Simulation summary

Formula	Symmetry	Case	Theory	Cell volume per atom [Å^3/atom]	expt.
SrAgTeI	P4/nmm	-	DFT-PBEsol	30	-
Ge2 Ir1 Y1	Cmcm	at 3 GPa	PET-OMAD-S (machine-learned potential)	19	-
B1 Pd2	I4/mcm	-	MS-B86bl	12	B1 Pd2 (Pnnm): volume 12.47 Å³/atom (diffraction)
Gd1 Pd2 Si2	I4/mmm	-4.5% uniaxial strain along [001]	optPBE-vdW	18	-
Ir2 Ru1 Zr1	P4/mmm	-	MACE-MPA-0 (machine-learned potential)	16	-
MoW2Al6	C222	-	DFT (LDA)	15	-
Hf2NbSe6	C2/m	-	rev-vdW-DF2	24	-
KYS2	R-3m	-	CHGNet 0.3.0 (machine-learned potential)	26	volume 25.54 Å³/atom (293 K, diffraction)
Ag4Sn3Se8	R-3m	-1.6% biaxial strain in the (11-20) plane	MACE-MPA-0 (machine-learned potential)	25	-
Pu1 Sb1	P4/mmm	-	DFT-r2SCAN	27	Pu1 Sb1 (Fm-3m): volume 30.39 Å³/atom (diffraction)
Ag1 Ca2 Cl6 Li1	R3	-	optPBE-vdW	25	-
Fe1 Ge3 Ir4 Sr2	P-4m2	-0.75% uniaxial strain along [110]	DFT-r2SCAN	19	-
Ru2 Ta1 Zr1	P4/mmm	+2.4% uniaxial strain along [100]	r2SCAN+D3(BJ)-ATM	16	-
Ca1 Hf1 N2	I41/amd	-	HSE12s	13	-
C14H18Au2Cl4N2	C2/m	+0.75% biaxial strain in the (001) plane	PET-OMat-S+D3(BJ) (machine-learned potential)	11	unstrained C14H18Au2Cl4N2 (C2/m): volume 11.88 Å³/atom (298 K, diffraction)
Ge1 O8 Sc1 Si1 Ta1	I-4m2	-	PET-MAD-S 1.6 (machine-learned potential)	11	-
In2 Se1 Te1	P3m1	-	r2SCAN+D3(BJ)	33	-
C6H10Te6	C2	at 6 GPa	r2SCAN+D3(BJ)	13	-
Cd2 Pb1	Fm-3m	-	PET-OMat-S (machine-learned potential)	31	-
Ge2 In3 O14 Sr3 Ta1	P321	-	DFT-HSE06	15	-
Ba1 Bi2 Ti1	Cmcm	-	SCAN+rVV10	33	-
BaSrCd2	R3m	-	DFT-r2SCAN	43	-
Al2 Cu4 In2 S6 Se1 Te1	P1	-	DFT-HSE06	21	-
Mn1 Pt2 Sc1	P4/mmm	-	DFT-PBEsol	15	-